Simulation summary

According to PET-MAD-S 1.6 (machine-learned potential), Rb2Sc2As2S (space group I4/mmm) has an incompressibility of 29 GPa.
Experimentally, TaP (I41md) has a band gap of 0 eV (metallic, no gap). According to HISS, TaP (space group No. 225) has a calculated electronic band gap of 0.00 eV.
At the DFT-r2SCAN level, Ag2Rh5 (space group No. 139) shows a calculated electronic band gap of 0.00 eV.
According to PBEsol+SOC, MgY2Ni4Si3 (space group No. 115) (+1.5% isotropic strain within the (110) plane) has an electronic density of states near the Fermi level (within about 0.2 eV) of 0.682 states/eV per atom.
At the DFT-HSE06 level, Ba2SrSn2O7 (space group No. 139) (P = 10 GPa) shows a calculated Eg (direct) of 4.905 eV.
At the DFT-r2SCAN level, BaSrRu2O6 (space group No. 44) shows a V/N of 12.6 A^3/atom.
According to DFT-PBEsol, Zn2GaPN4 (space group No. 82) (remark: without LO-TO splitting) has a top zone-centre optical mode of 865 cm-1.
At the vdW-DF-C09 level, Ag5Se2Cl (space group No. 12) shows a me* of 0.22 m_e.
At the PET-OMat-S (machine-learned potential) level, Pt2Ag (space group I4/mmm) shows a formation energy from the elements of 0.02 eV atom⁻¹.
According to SCAN+rVV10, C56H62Si2 (space group No. 2) (remark: doubtful: it includes the strain energy of another functional's geometry) has a formation energy from the elements of -0.08 eV atom⁻¹.
In the lab, Al4SiC4 (P63mc) shows a band gap of 2.4 eV (hexagonal, single crystal, UV-Vis-NIR transmittance). According to DFT-HSE06, Al4SiC4 (space group No. 186) has a calculated electronic band gap of 1.96 eV.
According to DFT-r2SCAN, Rh8Al5Ga3 (space group No. 146) has a formation energy from the elements of -0.86 eV atom⁻¹.
At the DFT-r2SCAN level, Ti5Ge2Si3 (space group No. 10) shows an electronic density of states near the Fermi level (within about 0.2 eV) of 0.490 states/eV per atom.
At the SG4 level, Nb2W3TiC6 (space group No. 99) shows a V/N of 10.4 A^3/atom.
According to vdW-DF3-opt1, BaPbHfNbO6 (space group No. 129) (remark: doubtful: it includes the strain energy of another functional's geometry) has an energy relative to the F-43m ordering of 3.871 meV atom⁻¹.
According to DFT-HSE06, MgInH5 (space group No. 71) has a theoretical density of 2.814 g cm⁻³, a ⟨dNN⟩ of 1.817 Å, a lattice parameter a of 3.497 Å, a unit-cell parameter b of 6.386 Å, a unit-cell edge length c of 7.619 Å and an average first-shell bond length around the H site of 1.966 Å.
According to DFT-PBEsol, BaAlInPo4 (space group No. 93) has a calculated electronic band gap of 0.35 eV.
According to DFT (LDA), TiW2AlC2 (space group No. 194) has an electronic density of states near the Fermi level (within about 0.4 eV) of 0.407 states/eV per atom.
According to DFT-HSE06, Cs5HF4 (space group No. 12) has a calculated Eg (direct) of 4.696 eV.
According to TASK, Be2HgSSe2 (space group Cmc21) has a calculated electronic band gap of 3.00 eV.
At the DFT-r2SCAN level, Ti2FePd9 (space group No. 123) shows a speed of sound (shear waves, polycrystal) of 2.844 km/s and an elastic Debye temperature θD of 386.8 K.
According to PET-OMat-S (machine-learned potential), Ti3Si (space group No. 223) (in the V3Si lattice) has an incompressibility of 256 GPa.
At the Tersoff (force field) level, 51R-SiC (+3.6% strain applied along the [0001] axis) shows an energy relative to the unstrained structure of 21.55 meV atom⁻¹ and a longitudinal stress in uniaxial tension (+) or compression (−) of 18.59 GPa.
According to DFT-PBEsol, InNiGaF6 (space group No. 149) has a GH of 14.95 GPa, a Young's modulus (Voigt–Reuss–Hill average) of 40.09 GPa, a highest spin moment of any atom of 1.666 μB, a Poisson's ratio (Voigt–Reuss–Hill average) of 0.341, a longitudinal wave velocity of the polycrystalline aggregate of 3.814 km/s and a speed of sound (shear waves, polycrystal) of 1.874 km/s.
At the HSE06+D3 level, C14H8O2 (space group P21/c) (at 0.5 GPa) (remark: doubtful) shows a mh* (harmonic average over directions) of 2.602 m_e.
According to DFT-HSE06, Cs2LiNF6 (space group No. 225) (P = 9 GPa) has a me* of 1.66 m_e.
At the r²SCAN+D3(BJ) level, In2Ga4TeS3Se2 (space group No. 8) (applied [010]–[001] shear of +3%) shows a me* of 0.27 m_e.
At the PBEsol+SOC level, Ce2CoNiN (space group P4/mmm) shows a net magnetization of 0.17 μB/atom.
According to PET-OMAD-S (machine-learned potential), In3Ga2PAs4 (space group No. 8) has a formation energy from the elements of -0.24 eV atom⁻¹.
According to DFT-PBEsol, monoclinic WO3 (space group No. 14) (+1.5% isotropic strain within the (010) plane) has a longest W–X distance (X = first-shell neighbor) of 2.119 Å and a lattice strain Δd/d0 of the (010) planes of -0.245 %.
According to vdW-DF-cx, Ta3Ni (space group No. 223) has an incompressibility of 222 GPa.
At the DFT-HSE06 level, Sc3Ag3VS8 (space group No. 166) shows a net magnetization of 0.11 μB/atom.